gallium aluminum arsenide GaAl2As3 (space group I-4m2, #119); HSE06@PBE; calculated Eg^dir: 2.020 eV
ordered Sn0.5Si0.5O2 (space group Cmmm, #65); r2SCAN+rVV10; calculated E_gap: 3.07 eV
Ge4SnSiN8 (space group R3m); r²SCAN; average electron effective mass: 0.40 m₀
FePt3 intermetallic (space group P4/mmm, #123), +0.5% biaxial strain in the (001) plane; GGA-PBEsol; out-of-plane strain ε⊥ for the (001) orientation: -0.595 %
GaAlP2 (space group R3m); GGA-PBE; bulk modulus B0: 80 GPa
4H-SiC, at 4 GPa; GFN1-xTB (tight binding); calculated E_gap: 2.41 eV; vs lab value: SiC (4H, P63mc) at ambient pressure: band gap 3.3 eV (approximate)
Mg2SSe (space group P3m1); GGA-PBEsol; Voigt–Reuss–Hill shear modulus: 16.16 GPa; VRH Young's modulus: 43.98 GPa; elastic stiffness c11: 76.21 GPa; elastic stiffness c12: 44.99 GPa; elastic stiffness c13: 37.07 GPa
TiSeN2S (space group I-4m2, #119); GGA-PBEsol; heat of formation: -0.04 eV atom⁻¹
Cu2GeHfO4 (space group P-3m1, #164); r²SCAN; density of states within about 0.2 eV of the Fermi energy: 0.260 states/eV per atom
ordered Zr0.5Ti0.5N (space group Cmmm, #65), -1% biaxial strain in the (010) plane; PET-MAD-S 1.6 (machine-learned potential); V/N: 10.8 Å³ per atom
ruthenium cobalt platinum silicide Ru2CoPtSi8 (space group R3m, #160); MACE-MPA-0 (machine-learned potential) (remark: doubtful: it relaxed to a cell whose proportions differ from the given one's by over 8%; without LO-TO splitting); highest-frequency Γ mode without LO–TO splitting: 374 cm^-1
scandium yttrium nitride Sc2YN3 (space group Immm, #71); PET-OMAD-S (machine-learned potential); bulk modulus B0: 188 GPa
calcium cadmium arsenide CaCd2As2 (space group P-3m1, #164); GLLB-SC; calculated E_gap: 0.84 eV
MgCu2-type ErAl2; GGA-PBEsol; net magnetization: 0.83 Bohr magnetons per atom; vs lab value: saturation moment per atom 2.35 μB
LaAl2Ge2 (space group P-3m1); PET-MAD-S 1.6 (machine-learned potential) (remark: without LO-TO splitting); highest-frequency Γ mode without LO–TO splitting: 296 cm^-1
MgHgZnTe3 (space group P3m1), P3m1 order with 50% unlike pairs; PBEsol+D3 (remark: doubtful: it includes the strain energy of another functional's geometry); heat of formation: -0.34 eV atom⁻¹
cubic perovskite CsSnF3; GGA-PBE; calculated Eg^dir: 1.429 eV
R-Nb2O5 (space group C2/m, #12), +2% uniaxial strain along [100], other dimensions held; PW91; calculated E_gap: 2.11 eV; vs lab value: unstrained Nb2O5 (amorphous): band gap 3.4 eV
AuIn2 intermetallic (space group R3m, #160); GGA-PBE; V/N: 24.9 Å³ per atom; vs lab value: AuIn2 (Fm-3m): volume 22.91 Å³/atom (diffraction)
Ru3Rh intermetallic (space group P-6m2, #187), -1% biaxial strain in the (0001) plane; GGA-PBE; out-of-plane strain ε⊥ for the (0001) orientation: 0.618 %
ordered Sn1.5Ge1.5N4 (space group R-3m, #166), +0.75% biaxial strain in the (0001) plane; SevenNet-0 (machine-learned potential); energy difference ΔE with respect to the unstrained lattice: 1.492 meV per atom; average in-plane normal stress (+ tensile, − compressive): 2.620 GPa
ordered In0.25Ga0.5Al0.25Sb (space group Pmm2, #25), -1.5% uniaxial strain along [100]; r²SCAN; energy difference ΔE with respect to the unstrained lattice: 1.732 meV per atom; uniaxial stress (+ tensile, − compressive): -1.233 GPa
Si2CGe (space group Pm, #6), at 4.5 GPa; GGA-PBEsol; lattice constant a: 5.710 angstrom; lattice parameter b: 3.415 angstrom; lattice parameter c: 6.069 angstrom; density: 3.952 g/cm3; mean nearest-neighbor separation: 2.030 angstrom; min. Si–1NN distance: 1.898 angstrom
ordered Hf0.5Zr0.5Mo2N3 (space group P312, #149), +1% biaxial strain in the (0001) plane, other dimensions held; GGA-PBEsol; density of states within about 0.4 eV of the Fermi energy: 0.321 states/eV per atom; energy difference ΔE with respect to the unstrained lattice: 4.687 meV per atom; average in-plane normal stress (+ tensile, − compressive): 7.016 GPa